Simulation summary

crystal & space group & functional & average volume per atom [Å^3/atom] & observed \\
\hline
mercury indium telluride HgIn$_{2}$Te$_{4}$ & I$\bar{4}$2m, #121 & WC & 34.4 & HgIn2Te4 (I-4): volume = 33.81 Å³/atom (diffraction) \\
tungsten titanium carbide WTiC$_{2}$ & R$\bar{3}$m, #166 & PET-OMAD-S (machine-learned potential) & 10.0 & - \\
Al$_{2}$Cu intermetallic & C2/m, #12 & PBE & 14.7 & Al2Cu (I4/mcm): volume = 14.96 Å³/atom (diffraction) \\
Au & Im-3m & optB88-vdW & 18.3 & Au (Fm-3m): volume = 16.96 Å³/atom (diffraction) \\
carbon (C) & Fmmm, #69 & rev-vdW-DF2 & 8.8 & volume = 8.74 Å³/atom (diffraction) \\
tetragonal lead monoxide & - & rev-vdW-DF2 & 20.5 & volume = 19.64 Å³/atom (2 K, diffraction) \\
IrO2 & P42/mnm & PBE & 10.9 & volume = 10.68 Å³/atom (diffraction) \\
MgZnO2 & R3m & PBE+D3 & 12.2 & - \\